First-principles data

BeAl2O4 (beryllium aluminate) [P6_3mc, #186] was studied in r2SCAN, where its net spin moment equals 0.0 μB/atom.
Within r2SCAN+U, SrNiF4 [Cmc2_1, #36] is found to have a mean atomic volume of 13 Å³/atom.
Within r2SCAN, Rh4Ir [P-3m1, #164] is found to have a calculated band gap of 0.0 eV.
Within a Pourbaix diagram (r2SCAN+rVV10, with tabulated energies of ions and oxides), HgIn2Se4 (mercury indium selenide) [Fd-3m, #227] is found to have a maximum percentage of non-O, non-H atoms lost to dissolution or gas evolution at pH 1 from −0.7 to 0.7 V of 86 %, a Pilling–Bedworth ratio for the O-containing solids formed at the material's least stable point from −0.7 to 0.7 V at pH 1 of 0.0 and a worst-case Pourbaix instability (pH = 1, E = −0.7 to 0.7 V) of 0.59 eV per atom.
Sn3S13 [P2_1/m, #11] was studied in r2SCAN+rVV10, where its formation energy from the elements equals -0.3 eV per atom.
NaLaTe2 [R-3m, #166] was studied in r2SCAN, where its formation energy from the elements equals -1.7 eV per atom.
Within r2SCAN+rVV10, Rb4SnSeCl4 [P2_1/m, #11] is found to have a mean atomic volume of 34 Å³/atom.
Within r2SCAN+U, KCoCl3 [Pm-3m] is found to have a mean atomic volume of 23 Å³/atom.
YCu5S4 [P-1] (no spin) was studied in PBE, where its calculated smallest valence-to-conduction band separation at the same k-point equals 1.13 eV.
Within r2SCAN, Li2MgZn2 [P4_12_12, #92] is found to have a formation energy from the elements of -0.1 eV per atom.
POF3 (phosphoryl fluoride) [P-3m1, #164] was studied in PBE+D3, where its net spin moment equals 0.0 μB/atom.
Mg2V3O5 [R3m] was studied in r2SCAN+U, where its mean atomic volume equals 10 Å³/atom.
Within r2SCAN, Cs6Tl2Pb7 [P1, #1] is found to have a mean atomic volume of 52 Å³/atom.
Within PBE, Na5Hg3 [I4/mcm] is found to have a mean atomic volume of 29 Å³/atom.
CrVTeBr3 [Pm] was studied in r2SCAN+U+rVV10, where its area-normalized exfoliation energy equals 13.4 meV Å⁻².
Within r2SCAN, antifluorite Li2Se [Fm-3m] is found to have a mean atomic volume of 18 Å³/atom. Measurements on Li2Se (Fm-3m) find a volume of 18.05 Å³/atom (diffraction).